Calculated properties

Within r²SCAN+SOC, tetragonal MnPt4Pd3 in I4/mmm is found to have a net magnetization of 0.67 μB per atom.
rhombohedral KNaSrCaI6 in R3 ([11-20] axis strained uniaxially by +1%) was studied in DFT (PBEsol), where its V/N equals 42.5 Å^3/atom.
Cs2Na2HfSe4 in C222 was studied in MACE-MPA-0 (machine-learned potential), where its V/N equals 38.4 Å^3/atom.
Within HSE06+D3, trigonal Zr2PtS6 in P-31m (+2% (0001) biaxial strain) is found to have a lattice strain perpendicular to the (0001) planes of -1.388 %.
rhombohedral GdCuO2 in R-3m was studied in DFT (PBEsol), where its net magnetization equals 1.75 μB per atom.
tetragonal MgPt5Al2 in I4/mmm was studied in PET-OMat-S (machine-learned potential), where its enthalpy of formation equals -0.88 eV atom⁻¹.
rhombohedral TiTaCo3Ir in R3m was studied in PET-OMat-S (machine-learned potential) (remark: without LO-TO splitting), where its highest optical phonon frequency at Γ equals 353 cm^-1.
Within hybrid DFT (HSE06), MgGa2SnN4 in Pmm2 (-3.6% uniaxial strain along [010]) is found to have a V/N of 12.4 Å^3/atom.
trigonal ZrMo2Se8 in P-3m1 was studied in HSE06+D3(BJ), where its calculated energy gap equals 0.57 eV.
trigonal IrCoCu2Al6 in P3m1 was studied in hybrid DFT (HSE06), where its average DOS within approximately ±0.2 eV of the Fermi level equals 0.188 states/eV per atom.
PbCd2ZnSe4 in Pm was studied in hybrid DFT (HSE06), where its calculated energy gap equals 1.15 eV.
Within DFT (r2SCAN), orthorhombic Cu2ZnSiS3Te in Amm2 (Cm atomic arrangement with 42% mixed pairs) is found to have a harmonic average of the effective mass of holes over crystal directions of 0.806 m₀.
triclinic manganese(II) hexafluorotitanate in P-1 (-3% (010) biaxial strain) was studied in DFT (PBEsol) (remark: doubtful), where its electron band mass equals 3.41 m₀.
Within DFT (r2SCAN), orthorhombic Nb3FeCu in Fmmm is found to have a V/N of 15.9 Å^3/atom.
orthorhombic Co5Ni3Pt2 in Amm2 was studied in DFT (r2SCAN), where its average DOS within approximately ±0.2 eV of the Fermi level equals 0.879 states/eV per atom, its spin polarization ratio near the Fermi energy equals -68.06 % and its maximum local spin moment equals 2.092 Bohr magnetons.
Experiment gives LaMnO3 (Pnma) a volume of 12.24 Å³/atom (298 K, diffraction). orthorhombic perovskite lanthanum manganite was studied in DFT (r2SCAN), where its V/N equals 12.0 Å^3/atom.
Measurements on C6H8FNO2 (P41) find a volume of 8.45 Å³/atom (150 K, diffraction). tetragonal C6H8FNO2 in P4_1 was studied in r²SCAN+D3(BJ)-ATM, where its V/N equals 8.2 Å^3/atom.
monoclinic Hf2WCo3AlGe2 in Pm was studied in PET-OMat-S (machine-learned potential) (remark: without LO-TO splitting), where its highest optical phonon frequency at Γ equals 399 cm^-1.
Within DFT (r2SCAN), Ta5Nb4 in I4/mmm is found to have an average DOS within approximately ±0.2 eV of the Fermi level of 1.334 states/eV per atom.
Within DD-PBE0, monoclinic cadmium pyroniobate in C2/m (lattice parameters set to Ca2Nb2O7 values) is found to have a calculated E_g (direct) of 5.493 eV.
Within BEEF-vdW, orthorhombic carbon monoxide in Pnma is found to have a V/N of 22.7 Å^3/atom.
Within DFT (PBEsol), NaHg2GaS4 in I-42m is found to have an elastic tensor component C13 of 44.21 GPa, an elastic tensor component C33 of 48.56 GPa, an elastic tensor component C44 of 21.32 GPa, a Poisson's ratio (Hill) of 0.371, an aggregate compressional wave velocity V_P of 3.582 km s⁻¹ and a transverse wave speed c_T in a polycrystalline solid of 1.623 km s⁻¹.
Within DFT (r2SCAN), Pd3Cu3Au2 in Cmmm is found to have a V/N of 14.4 Å^3/atom.
tetragonal TaMoCo5Cu in P4/mmm was studied in DFT-LDA, where its net magnetization equals 0.00 μB per atom.